DFT results

At the DFT-PBE level, a freestanding sheet of LaOBiS<sub>2</sub> (+3% in-plane biaxial strain) shows a strain energy per atom of 17.96 meV/atom and an average in-plane stress σ<sub>2D</sub> (+ tensile, − compressive) of 5.633 N/m. At the DFT-PBEsol level, elpasolite K<sub>2</sub>NaAlF<sub>6</sub> ((111)-plane biaxial strain: -0.75%) shows a volume of 13.3 A^3/atom. As measured, unstrained K2NaAlF6 (Fm-3m) has a volume of 13.36 Å³/atom (diffraction). According to SevenNet-l3i5 (machine-learned potential), Mg2Ti3O8 [P63mc] (+0.75% uniaxial strain along [0001]) has a strain energy per atom of 0.261 meV/atom and a σ (uniaxial, tension positive) of 1.006 GPa. According to DFT-PBE, orthorhombic Pb<sub>2</sub>Ti<sub>2</sub>N<sub>3</sub>F<sub>3</sub> [Pmmm, orthorhombic] (lattice fixed to that of Pb<sub>2</sub>Zr<sub>2</sub>N<sub>3</sub>F<sub>3</sub>) has a nearest-neighbor distance averaged over all atoms of 2.260 Å and an avg. NN distance at the Ti site (6 neighbors) of 2.143 Å. At the DFT-r2SCAN level, monoclinic CoPtNi<sub>2</sub>Si<sub>4</sub> [Pm, monoclinic] (uniaxial [001] strain of +2%) shows a theoretical band gap of 0.00 eV. At the DFT-PBEsol level, orthorhombic SiGe [Imm2, orthorhombic] shows a maximum first-shell bond length around silicon of 2.402 Å. At the WC level, Cs2TiF6 [P-3m1] (+1.5% biaxial strain in the (0001) plane) shows a volume of 18.3 A^3/atom. As measured, unstrained Cs2TiF6 (P-3m1) has a volume of 18.59 Å³/atom (295 K, diffraction). At the PET-OMAD-S (machine-learned potential) level, hexagonal Y<sub>5</sub>Sb<sub>3</sub> [P6<sub>3</sub>/mcm, hexagonal] shows a formation energy per atom of -1.04 eV/atom. In experiments on it, the formation enthalpy is -888.4 kJ/mol (powder, high-temperature direct synthesis calorimetry). According to DFT-PBEsol, monoclinic Na<sub>6</sub>LiCuS<sub>4</sub> [C2/m, monoclinic] has a mass per unit volume of 2.091 g cm⁻³, a nearest-neighbor distance averaged over all atoms of 2.482 Å, a unit-cell edge length a of 13.64 Å, a lattice constant b of 6.824 Å, a c-axis lattice parameter of 6.309 Å and a β angle of the conventional unit cell of 114.4 degrees. At the DFT-PBEsol level, hexagonal Zn<sub>3</sub>CdTe<sub>4</sub> [P6<sub>3</sub>mc, hexagonal] shows a volume of 29.4 A^3/atom. According to GW (G0W0 from PBE), monoclinic NaHS [P2<sub>1</sub>/m, monoclinic] ([001]–[010] shear strain: +5.4%) has a theoretical smallest direct gap of 5.246 eV. At the DFT-HSE06 level, YSc4InN6 [Cm] shows a theoretical smallest direct gap of 1.613 eV. According to vdW-DF-cx, wurtzite GaAs [P63mc] (at 2 GPa) has a volume of 22.8 A^3/atom. Experimentally, GaAs (F-43m) at ambient pressure has a volume of 22.59 Å³/atom (diffraction). At the MACE-MPA-0 (machine-learned potential) level, monoclinic ZrTiCu<sub>2</sub> [Cm, monoclinic] (uniaxial [001] strain of +0.5%) shows a strain energy per atom of 0.048 meV/atom and a σ (uniaxial, tension positive) of 0.214 GPa. According to DFT-PBE, a sheet of ZrPtS2Se2 (+3% uniaxial strain in its plane, at right angles to a shortest lattice vector, other dimensions held) has a theoretical band gap of 0.58 eV. At the PBE+D3(BJ) level, tetragonal AgHgO [P4/mmm, tetragonal] (P = 2.5 GPa) shows a DOS near E<sub>F</sub> (about ±0.2 eV) of 0.397 states/eV per atom and an avg. Fermi velocity v<sub>F</sub> of 5.601 10⁵ m/s. According to DFT-r2SCAN, Co2Pt5RuSi8 [Cm] has a DOS near E<sub>F</sub> (about ±0.4 eV) of 0.217 states/eV per atom. At the DFT-PBEsol level, CuAgCr2Ti2S8 [Imm2] (+3% uniaxial strain along [100]) shows a largest on-site spin moment of 2.704 μ_B, a strain energy per atom of 4.573 meV/atom and a σ (uniaxial, tension positive) of 2.846 GPa. At the DFT-PBE level, orthorhombic CaCO<sub>3</sub> [Ama2, orthorhombic] shows a unit-cell edge length a of 8.527 Å, a lattice constant b of 6.547 Å, a c-axis lattice parameter of 4.602 Å, a mass per unit volume of 2.587 g cm⁻³, a nearest-neighbor distance averaged over all atoms of 1.512 Å and a distance from oxygen to the closest atom in its first coordination shell of 1.295 Å. As measured, it has a = 8.472, b = 7.157, c = 4.127 Å (293 K, diffraction, on the paper's own axes). As measured, CaCO3 (calcite, R-3c) has a density of 2712 kg/m³. According to Stillinger-Weber (force field), Cd6S3Se2Te [Cm] has a volume of 27.2 A^3/atom. At the DFT-PBE level, trigonal BeCd<sub>2</sub>Se<sub>2</sub>Te [P3m1, trigonal] shows a mass per unit volume of 5.253 g cm⁻³, a nearest-neighbor distance averaged over all atoms of 2.494 Å, a unit-cell edge length a of 4.248 Å, a c-axis lattice parameter of 10.51 Å and an avg. NN distance at the Be site (4 neighbors) of 2.477 Å. At the DFT-PBEsol level, BaMnO3 [P63cm] (+0.5% uniaxial strain along [0001]) shows a volume of 13.7 A^3/atom. In the lab, unstrained BaMnO3 (P63cm) shows a volume of 13.46 Å³/atom (diffraction). At the DFT (LDA) level, tetragonal LaMn<sub>4</sub>Al<sub>8</sub> [I4/mmm, tetragonal] ((001)-plane biaxial strain: -2.25%) shows a DOS near E<sub>F</sub> (about ±0.4 eV) of 0.650 states/eV per atom, a spin polarisation in the vicinity of the Fermi level of -25.13 % and a largest on-site spin moment of 2.356 μ_B. According to rev-vdW-DF2, trigonal CoCl<sub>2</sub> [P-3m1, trigonal] has a Hill-averaged shear modulus G<sub>H</sub> of 11.15 GPa, a VRH Young's modulus of 29.33 GPa, a C<sub>11</sub> of 61.97 GPa, a C<sub>12</sub> of 31.77 GPa, a C<sub>13</sub> of 11.08 GPa and a C<sub>33</sub> of 30.93 GPa. According to r²SCAN+D4, CuAu-ordered Ga<sub>2</sub>PAs has a lowest q = 0 optical phonon frequency ν<sub>opt</sub> (minus sign if imaginary) of 110.1 cm-1. At the SCAN level, infinite-layer CaFeO<sub>2</sub> [P4/mmm, tetragonal] shows a net magnetization of 0.86 μB per atom. At the DFT-PBEsol level, cubic Cu<sub>3</sub>TaTe<sub>4</sub> [P-43m, cubic] shows a volume of 25.2 A^3/atom. At the DFT-PBE level, tetragonal BiAlSb<sub>2</sub> [P-4m2, tetragonal] shows a formation energy per atom of 0.10 eV/atom. According to DFT-PBE, Sn [Pm-3m] has an avg. Fermi velocity v<sub>F</sub> of 13.11 10⁵ m/s. At the DFT-PBE level, tetragonal MnGa<sub>2</sub>Se<sub>4</sub> [I-42m, tetragonal] ((001) biaxial strain, ε<sub>∥</sub> = -2.4%, ε<sub>⊥</sub> = 0) shows a nearest-neighbor distance averaged over all atoms of 2.454 Å, a distance from gallium to the closest atom in its first coordination shell of 2.446 Å and a maximum first-shell bond length around gallium of 2.446 Å. At the PET-OMat-S (machine-learned potential) level, orthorhombic SnSi<sub>3</sub>Ge<sub>4</sub> [Pmm2, orthorhombic] ((001)-plane biaxial strain: -1%) shows a strain energy per atom of 1.689 meV/atom and a half-trace of the in-plane stress tensor (compression negative) of -1.160 GPa. At the DFT-PBEsol level, trigonal MgCdZn<sub>2</sub>O<sub>4</sub> [P3m1, trigonal] (P3m1 ordering, 10% unlike pairs) shows a volume of 12.9 A^3/atom.